DFT results

Formula; Symmetry; Case; experimental value; Functional; Remark; Result
ZnSiN2; R3m; -0.75% uniaxial strain along [11-20]; -; PBEsol; without LO-TO splitting; ω_max(Γ) 1002 1/cm
Zr2TiSiO8; Cmm2; -; -; mBJ; -; directionally averaged hole effective mass (harmonic mean) 2.829 m0
alpha-MoB2; -; -; volume 8.36 Å³/atom (diffraction); WC; -; cell volume per atom 8.7 Å³ per atom
PtNi; P4/nmm; on the lattice of RuNi; unstrained Ni0.5Pt0.5 (alloy, Fm-3m): ordered moment 0.28 μB (for Ni, magnetic diffuse neutron scattering); r2SCAN; -; "electronic DOS in a window of about ±0.2 eV centered on the Fermi energy 0.932 states/eV per atom; average Fermi velocity 3.771 10⁵ m/s; DOS spin polarization near EF -53.72 %; maximum spin magnetic moment on a single atom 0.804 Bohr magnetons"
AgCuCd2; P4/mmm; -; -; PBE; -; "electronic DOS in a window of about ±0.2 eV centered on the Fermi energy 0.277 states/eV per atom; average Fermi velocity 11.88 10⁵ m/s"
θ-Al2O3; C2/m; +1% uniaxial strain along [010]; -; PBE; -; "E_strain 0.981 meV per atom; uniaxial stress (tension positive) 3.224 GPa"
CoPd3; P4/mmm; at 4 GPa; -; PBEsol; -; cell volume per atom 13.6 Å³ per atom
Cd6S5Se; Cm; -; -; PBEsol; -; formation energy per atom -0.61 eV per atom
CoNiAl3; R3m; -1% biaxial strain in the (0001) plane; -; PBEsol; -; magnetic moment 0.26 μ_B/atom
AgBiO2; P4mm; -; -; SevenNet-l3i5+D3(BJ) (machine-learned potential); -; "elastic stiffness c11 59.80 GPa; elastic stiffness c12 94.68 GPa; elastic stiffness c13 35.67 GPa; elastic stiffness c33 40.68 GPa; elastic stiffness c44 14.26 GPa"
BaBi3; Pm-3m; -; -; LDA; -; cell volume per atom 31.6 Å³ per atom
orthorhombic tridymite (SiO2); C222_1; +1% uniaxial strain along [001]; unstrained SiO2 (phase not stated): band gap 9.0 eV (300 K); HSE06@PBE; -; calculated E_gap 7.29 eV
Li2ZrN2; P-3m1; -; -; HSE06@PBE; -; calculated E_gap 2.99 eV
CrRuB; Pmma; -; -; PBE; -; magnetic moment 0.00 μ_B/atom
FeNbS4; Pm; -; -; PBE; -; electronic DOS in a window of about ±0.4 eV centered on the Fermi energy 0.487 states/eV per atom
spinel Mg2VO4; -; spins alternating (001) planes; -; r2SCAN; doubtful: the average over energy may be far from the value at the Fermi level itself, and can even change the other way; electronic DOS in a window of about ±0.4 eV centered on the Fermi energy 0.383 states/eV per atom
KScO2; R-3m; +1.5% uniaxial strain along [1-100]; -; LDA; -; "E_strain 1.980 meV per atom; uniaxial stress (tension positive) 3.262 GPa"
Au2CuSn; P4mm; -; -; PBEsol; -; "ρ_calc 13.81 g/cm³; average nearest-neighbor distance ⟨dNN⟩ 2.652 Å; a-axis length 3.553 Å; c lattice constant 5.489 Å; mean radius of the first coordination shell around the gold site 2.982 Å"
TaNbO4; Cmmm; -; -; MACE-MPA-0 (machine-learned potential); -; bulk modulus K 227 GPa
Cs5Fe3O6; I-42d; -; -; PBE+U; -; cell volume per atom 24.1 Å³ per atom
ordered Cd2P3I0.5Cl0.5; C2; -; -; GLLB-SC; -; directionally averaged hole effective mass (harmonic mean) 0.550 m0
ScInAlN3; Imm2; +1.6% uniaxial strain along [001]; -; PBEsol; -; cell volume per atom 10.8 Å³ per atom
ordered Ge0.8Si0.2; I-4m2; -; -; PET-OMat-S (machine-learned potential); -; formation energy per atom 0.01 eV per atom
BaBiO2Br; I4mm; -; -; PBEsol; -; cell volume per atom 22.1 Å³ per atom
Ag2CdGeSe4; Aem2; -; -; AM05; doubtful: it includes the strain energy of another functional's geometry; relative energy E_rel (reference: I-4 ordering) 5.285 meV per atom
Si2CGe; P3m1; +1.6% uniaxial strain along [11-20]; -; PBEsol; doubtful; E_strain 0.922 meV per atom
GeSe; -; 2D sheet, +2.4% uniaxial strain along a shortest lattice vector; -; PBEsol; -; lowest zone-center optical phonon frequency (negative if imaginary) 18.91 1/cm
CuAlSSe; R3m; -; -; PET-MAD-S 1.6 (machine-learned potential); -; formation energy per atom -0.80 eV per atom
TiAlB4; Pmmm; -; -; RPBE; -; calculated E_gap 0.00 eV
LaInV2O8; I-4m2; on the lattice of LaYV2O8; -; r2SCAN; -; effective mass of electrons 1.67 m0
Co2Al13Zn; Amm2; -; -; PBE; -; electronic DOS in a window of about ±0.4 eV centered on the Fermi energy 0.508 states/eV per atom
Ga5AlAs6; C222; +2% biaxial strain in the (001) plane; -; GFN1-xTB (tight binding); -; cell volume per atom 24.1 Å³ per atom